{"formula": "Mg2TeI2", "sg": "R-3m", "case": "(0001) surface", "xc": "HSE06, as a correction to r²SCAN+rVV10", "HSE06 depth of the valence band maximum below the vacuum level [eV]": 5.86, "EA (HSE06, most stable surface) [eV]": 3.51}
{"formula": "YBO3(110) slab", "sg": "#63", "xc": "HSE06, as a correction to r²SCAN+rVV10", "HSE06 depth of the valence band maximum below the vacuum level [eV]": 7.21, "EA (HSE06, most stable surface) [eV]": 0.10}
{"formula": "AgNbO3(110) slab", "sg": "#12", "xc": "HSE06, as a correction to r²SCAN+rVV10", "HSE06 depth of the valence band maximum below the vacuum level [eV]": 7.71, "EA (HSE06, most stable surface) [eV]": 4.65}
{"formula": "LaAg(CO3)2(110) slab", "sg": "#26", "xc": "HSE06, as a correction to r²SCAN+rVV10", "HSE06 depth of the valence band maximum below the vacuum level [eV]": 4.79, "HSE06 electron affinity [eV]": 0.50}
{"formula": "Ba3In2O6", "sg": "I4/mmm", "case": "(001) surface", "xc": "HSE06, as a correction to r²SCAN+rVV10", "HSE06 depth of the valence band maximum below the vacuum level [eV]": 4.97, "HSE06 electron affinity [eV]": 2.85}
{"formula": "ordered Mg0.25Hg0.25Zn0.5Se(110) slab", "sg": "#121", "xc": "HSE06, as a correction to r²SCAN+rVV10", "HSE06 depth of the valence band maximum below the vacuum level [eV]": 6.30, "EA (HSE06, most stable surface) [eV]": 4.22}
{"formula": "HgMnCl4", "sg": "P2/m", "case": "(100) surface", "xc": "HSE06, as a correction to r²SCAN+rVV10", "HSE06 depth of the valence band maximum below the vacuum level [eV]": 7.92, "EA (HSE06, most stable surface) [eV]": 4.83}
{"formula": "K3Mn2F7(001) slab", "sg": "#139", "xc": "HSE06, as a correction to r²SCAN+U+rVV10", "HSE06 depth of the valence band maximum below the vacuum level [eV]": 5.07, "EA (HSE06, most stable surface) [eV]": 0.07}
{"formula": "IrTaO4(100) slab", "sg": "#109", "xc": "HSE06, as a correction to r²SCAN+rVV10", "HSE06 depth of the valence band maximum below the vacuum level [eV]": 6.57, "HSE06 electron affinity [eV]": 4.06}
{"formula": "In3SbTe3", "sg": "Cm", "case": "(010) surface", "xc": "HSE06, as a correction to r²SCAN+rVV10", "HSE06 depth of the valence band maximum below the vacuum level [eV]": 5.13, "EA (HSE06, most stable surface) [eV]": 4.37}
{"formula": "CsCuTe3", "sg": "C2/c", "case": "(100) surface", "xc": "HSE06, as a correction to r²SCAN", "HSE06 depth of the valence band maximum below the vacuum level [eV]": 4.52, "HSE06 electron affinity [eV]": 3.53}
{"formula": "HgGa2Te2(0001) slab", "sg": "#166", "xc": "HSE06, as a correction to r²SCAN+rVV10", "HSE06 depth of the valence band maximum below the vacuum level [eV]": 4.78, "EA (HSE06, most stable surface) [eV]": 4.10}
{"formula": "ordered Mg0.5Zn0.5S(010) slab", "sg": "#33", "case": "against: water", "xc": "HSE06, as a correction to r²SCAN+rVV10", "HSE06 depth of the valence band maximum below the vacuum level [eV]": 7.01, "HSE06 electron affinity [eV]": 2.92}
{"formula": "Sn4(CO3)Br6·H2O(010) slab", "sg": "#11", "xc": "HSE06, as a correction to r²SCAN+rVV10", "HSE06 depth of the valence band maximum below the vacuum level [eV]": 6.74}
{"formula": "ordered Hg0.5Cd0.5O(11-1) slab", "sg": "#12", "xc": "HSE06, as a correction to r²SCAN+rVV10", "HSE06 depth of the valence band maximum below the vacuum level [eV]": 5.95, "HSE06 electron affinity [eV]": 3.99}
{"formula": "scheelite ThGeO4(001) slab", "xc": "HSE06, as a correction to r²SCAN+rVV10", "HSE06 depth of the valence band maximum below the vacuum level [eV]": 8.15, "HSE06 electron affinity [eV]": 2.02}
{"formula": "ZnAlSbTe(11-20) slab", "sg": "#156", "xc": "HSE06, as a correction to r²SCAN+rVV10", "HSE06 depth of the valence band maximum below the vacuum level [eV]": 4.99, "EA (HSE06, most stable surface) [eV]": 3.45}
{"formula": "ordered Cd0.75Zn0.25Te(110) slab", "sg": "#215", "xc": "HSE06, as a correction to r²SCAN+rVV10", "HSE06 depth of the valence band maximum below the vacuum level [eV]": 5.70, "EA (HSE06, most stable surface) [eV]": 3.87}
{"formula": "K2Hg2NiBr8(11-1) slab", "sg": "#12", "xc": "HSE06, as a correction to r²SCAN+rVV10", "HSE06 depth of the valence band maximum below the vacuum level [eV]": 6.38, "EA (HSE06, most stable surface) [eV]": 3.64}
{"formula": "double perovskite NaLaMgTeO6(001) slab", "xc": "HSE06, as a correction to r²SCAN+rVV10", "remark": "the crystal distorts in a learned potential", "HSE06 depth of the valence band maximum below the vacuum level [eV]": 7.08, "EA (HSE06, most stable surface) [eV]": 1.95}
{"formula": "ilmenite NaSbO3(0001) slab", "case": "atoms: as cut", "xc": "HSE06, as a correction to r²SCAN", "HSE06 depth of the valence band maximum below the vacuum level [eV]": 5.42, "HSE06 electron affinity [eV]": 0.66}
{"formula": "zinc-blende GaAs(110) slab", "sg": "#216", "xc": "HSE06, as a correction to r²SCAN+rVV10", "HSE06 depth of the valence band maximum below the vacuum level [eV]": 5.28, "EA (HSE06, most stable surface) [eV]": 3.84, "experimental value": "ionisation energy = 5.47 eV ((110) face), electron affinity = 4.07 eV (single crystal, (110) face, photoelectric threshold minus gap)"}
{"formula": "Ca5In2Sb6(110) slab", "sg": "#55", "xc": "HSE06, as a correction to r²SCAN+rVV10", "remark": "about 1.0 eV more on a face of like energy", "HSE06 depth of the valence band maximum below the vacuum level [eV]": 3.52, "HSE06 electron affinity [eV]": 2.94}
{"formula": "zinc-blende BePo(110) slab", "xc": "HSE06, as a correction to r²SCAN+rVV10", "HSE06 depth of the valence band maximum below the vacuum level [eV]": 5.03, "EA (HSE06, most stable surface) [eV]": 2.82}
{"formula": "SrGeSe2", "sg": "P21/c", "case": "(100) surface", "xc": "HSE06, as a correction to r²SCAN+rVV10", "HSE06 depth of the valence band maximum below the vacuum level [eV]": 6.53, "HSE06 electron affinity [eV]": 4.34}
{"formula": "KBa4Sb3O(100) slab", "sg": "#140", "xc": "HSE06, as a correction to r²SCAN+rVV10", "HSE06 depth of the valence band maximum below the vacuum level [eV]": 2.71, "HSE06 electron affinity [eV]": 1.07}
{"formula": "SrCaPb(100) slab", "sg": "#62", "case": "against: Si", "xc": "HSE06, as a correction to r²SCAN+rVV10", "remark": "about 0.8 eV more on a face of like energy", "HSE06 depth of the valence band maximum below the vacuum level [eV]": 2.31, "HSE06 electron affinity [eV]": 1.73}
{"formula": "rhombohedral Bi2Te3(0001) slab", "xc": "HSE06, as a correction to r²SCAN+rVV10", "HSE06 depth of the valence band maximum below the vacuum level [eV]": 5.37, "HSE06 electron affinity [eV]": 4.47, "experimental value": "Bi2Te3 (R-3m): ionisation energy = 5.3 eV (photoemission threshold), electron affinity = 5.2 eV"}
{"formula": "K3V3O8(0001) slab", "sg": "#164", "xc": "HSE06, as a correction to r²SCAN+rVV10", "remark": "the crystal distorts in a learned potential", "HSE06 depth of the valence band maximum below the vacuum level [eV]": 5.26, "EA (HSE06, most stable surface) [eV]": 2.52}
{"formula": "TiGeO4(100) slab", "sg": "#65", "xc": "HSE06, as a correction to r²SCAN", "HSE06 depth of the valence band maximum below the vacuum level [eV]": 8.63, "HSE06 electron affinity [eV]": 5.73}
{"formula": "Cs2PtAs2(100) slab", "sg": "#63", "case": "atoms: as cut", "xc": "HSE06, as a correction to r²SCAN", "HSE06 depth of the valence band maximum below the vacuum level [eV]": 3.87, "HSE06 electron affinity [eV]": 2.31}
{"formula": "ZnInAsTe(010) slab", "sg": "#9", "xc": "HSE06, as a correction to r²SCAN+rVV10", "HSE06 depth of the valence band maximum below the vacuum level [eV]": 5.38, "EA (HSE06, most stable surface) [eV]": 4.00}